Computed values

When BaZn₂Pb₃S₆ (space group C2/m) is calculated with PBEsol, the calculated band gap is 0.7 eV. We ran r2SCAN+SOC on LaZn2HgSi (space group Fmm2) and found that its calculated band gap is 0.0 eV. We ran HSE06 on TiZn₂Ga (space group P4/mmm) and found that its calculated band gap is 0.0 eV. When TiRuFeGe (space group F-43m) (+3% uniaxial strain along [001], other dimensions held) is calculated with HSE06, the calculated band gap is 1.3 eV. We ran WC on CdBiP (space group I2₁2₁2₁) and found that its calculated band gap is 0.0 eV. When Na₂AgPO₄ (space group I4̄2m) is calculated with r2SCAN0+SOC, the calculated band gap is 4.4 eV. We ran HSE06 on HfSnO4 (space group Cmmm) (+1% biaxial strain in the (001) plane) and found that its calculated band gap is 4.0 eV. We ran WC on TiTaIr₂ (space group Pm) (keeping the ZrTaIr₂ lattice) and found that its calculated band gap is 0.0 eV. When Mo₄B₂SnGe (space group P6̄m2) is calculated with HSE06, the calculated band gap is 0.0 eV. We ran M06-HF on In7AlP8 (space group F-43m) and found that its calculated band gap is 6.0 eV. When GaAsO4 (space group C2221) is calculated with PBE0, the calculated band gap is 6.3 eV. We ran HISS on Zr₄PdZn (space group P4/mmm) and found that its calculated band gap is 0.0 eV. When Cs₂ThBr₅I (space group I4mm) (+1.6% uniaxial strain parallel to [100]) is calculated with PBE0, the calculated band gap is 5.6 eV. When CaMg5As4 (space group P-3m1) (-4.5% biaxial strain in the (10-10) plane, other dimensions held) is calculated with r2SCAN-L, the calculated band gap is 1.1 eV. When PbSiO₄ (space group P222₁) is calculated with PBEsol, the calculated band gap is 1.5 eV. We ran mBJ on alpha-MgSO₄ (at p = 2.5 GPa) and found that its calculated band gap is 8.6 eV. We ran v2-sregTM on wurtz-kesterite Ag₂ZnSiS₄ (-3% uniaxial strain parallel to [001]) and found that its calculated band gap is 2.0 eV. In the lab, unstrained Ag2ZnSiS4 (monoclinic, Pc) shows a band gap of 3.28 eV (direct). When PtGe3S4Se2Te2 (space group P1) is calculated with rVV10 (remark: doubtful: the gap is so narrow that the bands may be crossed or inverted), the calculated band gap is 0.1 eV. When YNiHgGe2 (space group I-4m2) (on the lattice of YNiHgSi2) is calculated with LDA, the calculated band gap is 0.0 eV. We ran PBEsol on Fe₂P₂O₇ (space group C2/m) and found that its calculated band gap is 0.3 eV. When NbW₃Al₄ (space group Pm) is calculated with HSE06, the calculated band gap is 0.0 eV. When GaAl₂N₃ (space group Immm) (under biaxial strain of -1.5% in the (010) plane) is calculated with HSE06, the calculated band gap is 4.2 eV. In the lab, GaAl2N3 (alloy, P63mc) shows a band gap of 4.87 eV (film, optical transmittance and reflectance). When TeSe2 (space group R-3m) (+1.5% uniaxial strain along [1-100], other dimensions held) is calculated with LDA, the calculated band gap is 0.0 eV. When CdSbP (space group P3m1) is calculated with r2SCAN+rVV10, the calculated band gap is 0.0 eV.